Within HSE06, La2BiO2 [I4/mmm, No. 139] is found to have an average volume per atom of 23.6 A^3/atom.
HP-clinoenstatite magnesium metasilicate was studied in PET-OMat-S (machine-learned potential), where its average volume per atom equals 10.5 A^3/atom. As measured, MgSiO3 (Pbca) has a volume of 10.41 Å³/atom (diffraction).